Calculated properties

formula  symmetry  case  theory  result  experiment
HfRuI$_{6}$  P$\bar{3}$1m  (0001) plane strained biaxially by -1.5%  SCAN  computed lowest direct band-gap energy E$_{dir}$ 1.638 eV  -
Cu$_{2}$CdSiSeTe$_{3}$  Cm  -  HSE06  computed lowest direct band-gap energy E$_{dir}$ 1.261 eV  -
γ-Si3N4  Fd-3m  +3% uniaxial strain along [111]  HSE06  computed lowest direct band-gap energy E$_{dir}$ 4.489 eV  unstrained Si3N4 (cubic spinel, Fd-3m): band gap = 4.8 eV (powder, soft X-ray absorption and emission spectroscopy)
rocksalt calcium monotelluride  Fm$\bar{3}$m  under biaxial strain of -3.6% in the (001) plane, other dimensions fixed  PBEsol0  computed lowest direct band-gap energy E$_{dir}$ 3.935 eV  -
In$_{3}$Ga$_{3}$SbAs$_{5}$  Pmm2  -  HISS+SOC  computed lowest direct band-gap energy E$_{dir}$ 0.660 eV; hole conductivity effective mass (directional harmonic mean) 0.101 mₑ  -
fluorite thorium oxide  -  under uniaxial strain of -1.5% in the [111] direction  r²SCAN  computed lowest direct band-gap energy E$_{dir}$ 4.994 eV  unstrained ThO2 (fluorite (cubic), Fm-3m): band gap = 5.4 eV (single crystal, spectroscopic ellipsometry)
hexagonal gallium monosulfide  -  shear strain of +2.4% between the [1$\bar{1}$00] and [0001] directions  DSH  computed lowest direct band-gap energy E$_{dir}$ 3.306 eV  unstrained GaS (P63/mmc): smallest direct gap = 2.92 eV (modulated reflectance at room temperature)
BaZnO$_{2}$ (barium zinc oxide)  R$\bar{3}$m  -  revPBE0  computed lowest direct band-gap energy E$_{dir}$ 5.435 eV  -
Ba$_{3}$Y$_{4}$O$_{9}$  R$\bar{3}$  keeping the Ba$_{3}$In$_{4}$O$_{9}$ lattice  evGW0@r2SCAN  computed lowest direct band-gap energy E$_{dir}$ 5.411 eV  unstrained Ba3Y4O9 (R3): band gap = 5.59 eV (powder, diffuse reflectance)
LaOF (lanthanum oxide fluoride)  P4/nmm  -  HISS  computed lowest direct band-gap energy E$_{dir}$ 4.522 eV  -
Ga$_{2}$Sb$_{2}$Te$_{5}$Se  Cm  keeping the Ga$_{2}$Al$_{2}$Te$_{5}$Se lattice  rMGGAC  computed lowest direct band-gap energy E$_{dir}$ 1.166 eV  -
In$_{4}$GaP$_{4}$Sb  Imm2  pressurized to 3 GPa  N12-SX  computed lowest direct band-gap energy E$_{dir}$ 1.191 eV  -
Ag2CdSiS3Te  Cm  -  M06  computed lowest direct band-gap energy E$_{dir}$ 2.216 eV  -
AgTaO3  C2/m  -  PBEsol  computed lowest direct band-gap energy E$_{dir}$ 1.842 eV  -
BeZn$_{4}$SeTe$_{4}$  Imm2  under biaxial strain of +1.5% in the (100) plane, other dimensions fixed  HSEsol  computed lowest direct band-gap energy E$_{dir}$ 2.109 eV  -
KF3  R-3m  -  rSCAN  computed lowest direct band-gap energy E$_{dir}$ 2.861 eV  -
MgZn$_{3}$S$_{4}$  P$\bar{4}$3m  (001) plane strained biaxially by -3%  M06-HF  computed lowest direct band-gap energy E$_{dir}$ 8.495 eV  Zn0.75Mg0.25S (alloy, P63mc): band gap = 3.95 eV (film, 300 K, optical transmission)
YAlO$_{3}$ (yttrium monoaluminate)  Pmc2$_{1}$  -  PBEsol  computed lowest direct band-gap energy E$_{dir}$ 4.422 eV  -
KLiBe2As2  P-3m1  -  HSE06  computed lowest direct band-gap energy E$_{dir}$ 2.286 eV  -
Na$_{2}$TlInCl$_{4}$  P2/m  -  r2SCAN+rVV10  computed lowest direct band-gap energy E$_{dir}$ 3.269 eV  -
wurtz-stannite Cu$_{2}$CdSiSe$_{4}$  -  shear strain of +4.5% between the [100] and [001] directions  r²SCAN  computed lowest direct band-gap energy E$_{dir}$ 0.768 eV  -
pseudobrookite-type Sc$_{2}$TiO$_{5}$  -  -  LDA+U  computed lowest direct band-gap energy E$_{dir}$ 3.527 eV  -
PdPbF6  R-3m  -  DD-r2SCANH  computed lowest direct band-gap energy E$_{dir}$ 4.890 eV  -
MgCuGaSe3  Cm  -  HSE06  computed lowest direct band-gap energy E$_{dir}$ 1.351 eV  -
SnGe$_{12}$Si$_{3}$  P3m1  -  HISS  computed lowest direct band-gap energy E$_{dir}$ 0.550 eV; hole conductivity effective mass (directional harmonic mean) 0.182 mₑ  -
CdZn$_{4}$S$_{4}$Te  R3m  -  PBEsol0  computed lowest direct band-gap energy E$_{dir}$ 1.668 eV  -
ZnGa$_{2}$HfN$_{4}$  I$\bar{4}$2m  -  evGW0@PBEsol  computed lowest direct band-gap energy E$_{dir}$ 3.901 eV  -
Zr3Si4C7  R3m  -  PBEsol  computed lowest direct band-gap energy E$_{dir}$ 0.819 eV  -
InAl3P3Sb  P3m1  -  HLE16  computed lowest direct band-gap energy E$_{dir}$ 0.900 eV  -
ordered Mg₀.₇₅Cd₀.₂₅S₀.₂₅Se₀.₂₅Te₀.₅  Cm, No. 8  external pressure of 1 GPa  HSE06  computed lowest direct band-gap energy E$_{dir}$ 2.428 eV  -
In3Al2PSb4  R3m  +3% biaxial strain in the (0001) plane, other dimensions held  PBE0  computed lowest direct band-gap energy E$_{dir}$ 0.665 eV  -
CaZn$_{3}$SeTe$_{3}$  R3m  -  DD-RSH-CAM  computed lowest direct band-gap energy E$_{dir}$ 2.753 eV  -